DFT results

## defect chalcopyrite cadmium gallium sulfide in No. 82
OFR2 results
formation energy from the elements: -0.8 eV/atom

## Ag5S4Sb in No. 36
r²SCAN results
formation energy from the elements: -0.2 eV/atom

## CrO2Pd delafossite
GGA-PBEsol results
formation energy from the elements: -1.4 eV/atom

## Pt5Se4 in No. 14
HSE results
formation energy from the elements: -0.4 eV/atom
experiment: formation enthalpy -241.67 kJ/mol

## Ba2In2Se5 in No. 61
r²SCANh results
formation energy from the elements: -1.6 eV/atom

## rutile-type nickel difluoride
PBE+U results
formation energy from the elements: -2.3 eV/atom
experiment: formation enthalpy -159.5 kcal/mol, or -2.306 eV/atom (298 K)

## yttrium tetraboride (YB4) in No. 127
PET-MAD (a learned potential that was trained on r²SCAN), at its own relaxed structure and not DFT's results
formation energy from the elements: -0.7 eV/atom
experiment: formation enthalpy -261.7 kJ/mol (UB4 type, 298 K, reaction calorimetry with Pt)

## LiClO4 in Pnma
MACE-MPA-0 (a learned potential that was trained on PBE), at its own relaxed structure and not DFT's results
formation energy from the elements: -0.5 eV/atom
experiment: formation enthalpy -368.6 kJ/mol

## AlB2-type yttrium diboride
revTPSS results
formation energy from the elements: -0.6 eV/atom

## cesium tetrachlorocuprate(II) (Cs2CuCl4) in No. 62
revPBE+D3 results
formation energy from the elements: -1.5 eV/atom

## α-Bi2O5Se in No. 39
HSE06, corrected for spin-orbit coupling results
formation energy from the elements: -0.9 eV/atom
experiment: formation enthalpy -902.5 kJ/mol (polycrystal, 298.15 K, solution calorimetry)

## Cr5Si3 in I4/mcm, on the r2SCAN structure
RPA results
formation energy from the elements: -0.2 eV/atom
experiment: formation enthalpy -50.5 kcal/mol (298 K)

## thorium oxide selenide (ThOSe) in No. 129
optB88-vdW results
formation energy from the elements: -3.1 eV/atom

## caesium chromate (Cs2CrO4) in No. 62
BEEF-vdW results
formation energy from the elements: -2.1 eV/atom
experiment: formation enthalpy -1430 kJ/mol (298 K, thermochemical tables)

## corundum-type Co4Nb2O9
PBE+U results
formation energy from the elements: -2.1 eV/atom

## alpha-chromic oxide
r²SCANh results
formation energy from the elements: -2.5 eV/atom
experiment: formation enthalpy -1140 kJ/mol

## AlB2-type niobium diboride
r²SCANh results
formation energy from the elements: -0.8 eV/atom
experiment: formation enthalpy -60 kcal/mol (298 K)

## RhGa3 in P42/mnm
rVV10 results
formation energy from the elements: -0.4 eV/atom
experiment: formation enthalpy -179 kJ/mol, or -0.465 eV per atom (by direct synthesis calorimetry)

## inverse spinel magnesium thioindate in No. 74
GGA-PBE results
formation energy from the elements: -0.8 eV/atom

## CsCl-type thallous bromide in No. 221
LAK results
formation energy from the elements: -1.1 eV/atom
experiment: formation enthalpy -41.4 kcal/mol (single crystal, 298 K)

## Heusler Pd2SnTi in No. 225
optB86b-vdW results
formation energy from the elements: -0.6 eV/atom

## w-indium(III) nitride
r²SCAN results
formation energy from the elements: -0.1 eV/atom
experiment: formation enthalpy -4.1 kcal/mol, or -0.0889 eV/atom (298.15 K)

## AgSe2Tl in No. 162
B3LYP results
formation energy from the elements: -0.1 eV/atom

## calcium magnesium silicide (CaMgSi) in No. 62
HSEsol results
formation energy from the elements: -0.5 eV/atom

## C15 Fe2Lu
revPBE results
formation energy from the elements: -0.1 eV/atom

## pyrite iron disulphide in No. 205
r²SCAN-L results
formation energy from the elements: -0.6 eV/atom
experiment: formation enthalpy -171.5 kJ/mol (pyrite, 298.15 K)

## xenotime-type lutetium orthophosphate
revPBE+D3 results
formation energy from the elements: -2.9 eV/atom
experiment: formation enthalpy -1956 kJ/mol, or -3.378 eV/atom (powder, 298.15 K, oxide-melt solution calorimetry)

## half-Heusler CoHfSb
vdW-DF3-opt2 results
formation energy from the elements: -0.7 eV/atom

## trilithium nitride (Li3N) in No. 191
DFT-LDA results
formation energy from the elements: -0.6 eV/atom
experiment: formation enthalpy -164.6 kJ/mol (298 K)

## B1 ytterbium monoarsenide
OFR2 results
formation energy from the elements: -1.3 eV/atom
experiment: formation enthalpy -61.8 kcal/mol, or -1.34 eV/atom (NaCl structure)

## PrFe4P12 in Im-3
AM05 results
formation energy from the elements: -0.7 eV/atom

## Tl2Te3 in Cc
vdW-DF2 results
formation energy from the elements: -0.2 eV/atom
experiment: Tl2Te3 (C2/c): formation enthalpy -90.2 kJ/mol (at 298 K, by electromotive force measurements)